Simulation summary

- p(2×2) asymmetric-dimer model of clean Si(100), one impact of a neutral 50 eV Ar atom, incident at 75° from the normal, on a line that passes 1.56 Å from Si at the top and 1.55 Å from Si 0.7 Å below the top, slab at 0 K, depths below the host's highest atom, negative above it: r2SCAN molecular dynamics (remark: one trajectory, not a mean) kinetic energy of the projectile (at 0.8 fs) 50.00 eV, kinetic energy of the projectile (at 5 fs) 50.01 eV, kinetic energy of the projectile (at 9.2 fs) 50.02 eV, kinetic energy of the projectile (at 13.4 fs) 50.06 eV, kinetic energy of the projectile (at 17.6 fs) 50.08 eV, kinetic energy of the projectile (at 21.7 fs) 50.03 eV
- clean Ge(001)-(2×1), neutral Al atom on Ge's site, surface cell area 1.28 nm²: r2SCAN+rVV10 mean length of the Al atom's bonds to the host (in the sixth atomic layer) 2.45 Å, mean length of the Al atom's bonds to the host (in the ninth atomic layer) 2.45 Å
- low-density non-crystalline InGaZnO₄ (mass density 5.53 g/cm³), O atom (neighbours Ga at 1.82 Å (which has 4 O), In at 2.05 Å (5 O), In at 2.25 Å (4 O); 3.21 Å from the defect) at an O vacancy holding one H (charge -1; as H on metal; the missing O was bonded to 2 In and 1 Ga; nearest metals In at 1.9 Å, Ga at 1.9 Å, In at 2.1 Å, Zn at 3.9 Å and Zn at 3.9 Å): HSE06 on r2SCAN geometries (remark: such values missed their lab check; a learned potential made the glass; metals trap two of the electrons, and in HSE06 such forms are almost never as stable as charge +1) quadrupole coupling C_Q of ¹⁷O 4.40 MHz, field-gradient asymmetry η 0.33
- gas-phase reaction Al(CH3CH(CH3)O)(C2H5)2 → Al(CH3CH(CH3)O)(C2H5) + C2H5: optB88-vdW//PBE0-D3(BJ) (remark: not checked against measurements) reaction enthalpy at 298 K 294.7 kJ/mol
- reconstructed hydroxylated hexagonal La₂O₃(0001) (OH-terminated) with 10.0 OH/nm² replaced by F, reaction OH(surface) + HF(g) → F(surface) + H2O(g), surface unit cell of 1.20 nm²: HSE06//r2SCAN+rVV10 (remark: not checked against measurements; a rebuilt layer, which a real surface needn't reach) mean reaction energy (from zero up to this coverage) -0.81 eV, mean reaction energy (from 7.5 per nm² up to this coverage) -0.71 eV
- monoclinic HfO2 (space group P21/c), Re on Hf's site, net spin 3 μB at charge 0 and 2 μB at charge -1: r²SCAN (remark: such energies were too low in their lab check) vertical photoionization energy (electron release from charge -1) 1.43 eV
- gaseous CuCp(thf)⁻, doublet, in loosely held pieces, anion of: (cyclopentadienyl)(tetrahydrofuran)copper: ωB97X-D3(BJ) (remark: the ion is at best metastable) shortest Cu-C distance 2.220 Å, Cu-O distance 5.806 Å
- heavily doped InGaZnO₄ (R3m) in which 3.1×10²¹ strontium atoms per cm³ replace 25% of the zinc atoms, Ga/Zn layer-ordered crystal, periodic neutral dopants, pristine r2SCAN cell, no SOC: HSE06 on r2SCAN geometries (remark: not checked against measurements) band velocity relative to the undoped band's (corrected for the array's band folding, conduction band, at the level that one electron per dopant would reach) 1, spectral weight kept by the unfolded band (conduction band, at the level that one electron per dopant would reach) 90 %, share of the band on Sr (conduction band, at the level that one electron per dopant would reach) 1.1 %, share of the band on the replaced atom before doping (conduction band, at the level that one electron per dopant would reach) 2.0 %
- β-PdCu, crystal structure from r2SCAN: r²SCAN mean Fermi velocity 7.23 ×10⁵ m/s
- RhH on Al/Rh-terminated RhAl(110): optB88-vdW//rev-vdW-DF2 (remark: the same calculation in rev-vdW-DF2 missed its lab check) formation energy (against Rh(s) and H2(g)) 0.48 eV
- amorphous Si2N2O with 1.7 NH2, 3.4 OH and 3.4 NH per nm², reaction O-H* + MoCl5 → O-MoCl4* + HCl, 1.18 nm² cell: optB88-vdW//r2SCAN+rVV10 (remark: not checked against measurements; its edge-sharing tetrahedra may be unusually reactive; one patch of a glass that a learned potential made; the slab has a lower form) reaction energy (from the separated reactants to the adsorbed products) -0.91 eV, reaction energy (from the separated reactants to the separated products) -0.86 eV, desorption energy of the gaseous product 0.06 eV
- In-Zn-O in the amorphous phase (In:Zn at. ratio 1:3), In atom (bonded to 5 O and 1 H; to 5 O without the defect; 1.87 Å from the defect) at interstitial H (charge -1; as H on metal; nearest metals Zn at 1.7 Å, In at 1.9 Å, Zn at 2.6 Å, Zn at 2.8 Å and Zn at 3.2 Å): LAK on r2SCAN geometries (remark: such values missed their lab check, which had only other elements; a learned potential made the glass; usually not the lowest form at this charge) quadrupole coupling C_Q of ¹¹⁵In 202 MHz
- molybdenum–osmium neutral-atom pair in isolation, lowest-energy state found, with respect to the isolated atoms: scalar-relativistic MP2 (remark: not checked against measurements; lacks spin-orbit coupling, which matters here; less sure, as one determinant describes the pair poorly) interaction energy (1.1 Å apart) 132.4 eV
- bare Ru(0001) surface, C atom (bonded to H and 2 C, and to 2 Ru of the surface; one of 2 alike) of intact adsorbed Pt(MeCp)Me3, surface coverage 0.99 nm⁻²: r2SCAN ΔSCF on r2SCAN+rVV10 geometries (remark: its lab check passed, but had no case like this; partly dissociated, with a bond stretched by over 18%; at best metastable, as a reacted form is lower) core-level C 1s binding energy (from the Fermi level, calibrated to one measured line) 284.51 eV
- amorphous Ga2O3, O atom (bonded to 3 Ga; 3.55 Å from the defect) (the lower in coupling of 2 such) at interstitial H (charge +1; as a hydroxyl; nearest metals Ga at 2.4 Å, Ga at 2.5 Å, Ga at 2.6 Å, Ga at 2.6 Å and Ga at 2.7 Å): HSE06 on r2SCAN geometries (remark: such values missed their lab check; a learned potential made the glass) quadrupole coupling C_Q of ¹⁷O 5.79 MHz
- SiGe (space group F-43m) doped with 7.3×10²⁰ cm⁻³ P occupying 3.12% of the Ge sublattice, ordered alloy, periodic dopants in charge state q = 0, undoped lattice parameters from r2SCAN: r²SCAN (remark: not checked against measurements) mean linear lattice strain if the cell were freed -0.183 %, linear lattice strain per dopant density -2.49 Å³, calculated change in the band gap from the dopants' lattice strain alone -0.008 eV
- free-standing h-BN monolayer with one hexagonal ring removed and its 6 rim atoms each terminated with one H, plus one Ni adatom: HSE06+rVV10 on r2SCAN+rVV10 geometries (remark: not checked against measurements; the atom pulls one of the sheet's from its place; leaving the opening costs more) barrier to pass through the sheet from where it lands 0.59 eV
- the gas-phase ligand exchange NbCl5 + Si2H6 → NbHCl4 + SiH3SiH2Cl: ωB97M-V//ωB97X-D3(BJ) (remark: not checked against measurements) activation enthalpy at 298 K (from separated reactants, singlet path) 65.2 kJ/mol
- gas-phase dissociative electron attachment e⁻ + Zr(OMe)4(OH2) → Zr(OMe)3(OH2) + OCH3⁻: B2GP-PLYP-D3(BJ)//ωB97X-D3(BJ) (remark: not checked against measurements) thermochemical threshold energy at 0 K 3.44 eV
- In-Ga-O in the amorphous phase (In:Ga at. ratio 1:1), O atom (bonded to 3 In and 1 Ga at 1.87 to 2.52 Å), defect-free, melt-quenched sample 2: LAK on r2SCAN geometries (remark: such values missed their lab check; a learned potential made the glass; the sign means little, as η is near 1) quadrupole coupling C_Q of ¹⁷O 2.39 MHz
- half-Heusler MgAuSn, crystal structure from r2SCAN: r2SCAN + Boltzmann transport with a constant mean free path (remark: this method missed its lab check) apparent carrier density from the size of the mean Hall coefficient at 295 K 2.78 ×10²² cm⁻³, Hall mobility at 295 K per nm of mean free path 1.87 cm²/(V s)
- amorphous In-Ga-Zn-O (In:Ga:Zn = 3:1:1), O atom (neighbours In at 2.06 Å (which has 7 O), In at 2.09 Å (6 O), In at 2.15 Å (5 O)), defect-free quenched configuration #1, spectral broadening 1 eV, measured ZnO peak used as the energy calibration standard: r2SCAN with a full core hole (remark: such values missed their lab check; a learned potential made the glass) onset of the O K-edge absorption (where the cross-section reaches 0.25 Mb) 531.01 eV, centroid of the O K-edge absorption (over 528 to 548 eV) 538.28 eV, peak energy of the O K-edge absorption (1st of 3 peaks) 532.9 eV, peak energy of the O K-edge absorption (2nd of 3 peaks) 537.9 eV, peak energy of the O K-edge absorption (3rd of 3 peaks) 540.5 eV
- gaseous CBr3, name: tribromomethyl radical: ωB97X-D3(BJ) harmonic wavenumber (mode 1 of 6 in ascending order) 163 cm-1, harmonic wavenumber (mode 2 of 6 in ascending order) 163 cm-1, harmonic wavenumber (mode 3 of 6 in ascending order) 214 cm-1, harmonic wavenumber (mode 4 of 6 in ascending order) 323 cm-1, harmonic wavenumber (mode 5 of 6 in ascending order) 845 cm-1, harmonic wavenumber (mode 6 of 6 in ascending order) 846 cm-1
- ZrO₂(-111) (monoclinic, clean surface), O atom (bonded to Mo, and to Zr of the surface) of intact adsorbed MoO2Cl2, surface coverage 0.75 nm⁻²: HSE06 ΔSCF on r2SCAN+rVV10 geometries (remark: its lab check passed, but had no case like this; at best metastable, as a reacted form is lower) core-level O 1s binding energy (from the vacuum level of the adsorbate-free surface, calibrated to one measured line) 535.81 eV, core-level O 1s binding-energy shift (relative to the substrate's own line) 0.63 eV
- aqueous conversion of [Sr(NH3)(OH)(H2O)5]⁺ (pentagonal bipyramidal, singlet) to [Sr(NH3)(OH)(H2O)6]⁺ (dodecahedral, singlet), mass-balanced with liquid-phase water: ωB97M-V/SMD//B3LYP-D4 with no outer waters (remark: not checked against measurements) standard Gibbs energy change at 25 °C 2.7 kJ/mol
- ethyl alcohol adsorbed on an uncovered iridium (111) surface, non-dissociative adsorption, θ = 0.98 nm⁻²: vdW-DF2 shortest bond from adsorbate O to surface Ir 2.43 Å
- SrTiO₃ glass, reaction Sr-O + H2O → Sr-OH + H-O of one molecule with one Sr-O bond, for the bond with the lowest-energy transition state found: r2SCAN+rVV10 (remark: barely checked against measurements; a learned potential made the glass; probably about 0.2 eV too low, to judge by coupled cluster on molecules; the search is unsure in glasses with a metal; the attacked bond doesn't fully break) activation barrier (from the molecule's lowest state beside the bond) 0.03 eV
- otherwise H-covered 4H-SiC(0001), reaction B(CH3)3(g) → B(CH3)2* + CH3* (dissociative adsorption) at two neighbouring top atoms (bare Si and bare Si), 0.98 nm² cell: rev-vdW-DF2//r2SCAN+rVV10 (remark: not checked against measurements; its electronic state is in doubt) adsorption energy before reaction (negative if bound) -0.89 eV, reaction energy (from the separated reactants to the product) -2.58 eV
- Sr7Au3 (space group P63mc): r²SCAN lattice constant a 11.084 Å, lattice constant c 7.242 Å [expt.: a = 11.07, c = 7.161 Å (diffraction)]
- fluorinated (111) facet of bixbyite-phase Y₂O₃ with 3.1 bridge-bonded F per nm², etch step HF(g) → F (on 3 Y) + H (on 1 O) (HF splitting its H-F bond, starting over Y and O), 1.94 nm² supercell: HSE06-D3(BJ)//r2SCAN+rVV10 calculated gap of the thin slab with its surface states (before the step) 5.15 eV, highest occupied level of the slab (before the step, relative to vacuum) -6.79 eV, lowest unoccupied level of the slab (before the step, relative to vacuum) -1.63 eV, calculated gap of the thin slab with its surface states (with the products adsorbed) 5.19 eV
- HfO₂ in the monoclinic P21/c phase, Nb substituting on 12.5% of cation sites and N on 6.25% of anion sites, 0 GPa, Hf₂₈Nb₄O₆₀N₄ quasirandom supercell, single configuration: GGA-PBEsol (remark: not checked against measurements) shortest edge of the pseudocubic cell 5.079 Å, middle edge of the pseudocubic cell 5.155 Å, longest edge of the pseudocubic cell 5.267 Å
- GeSi3 (space group P-4m2), interstitial Cu, an ordered alloy: HSE distance from the Cu atom to its nearest neighbour, Si (charge +1) 2.45 Å, distance from the Cu atom to its nearest neighbour, Si (charge 0) 2.39 Å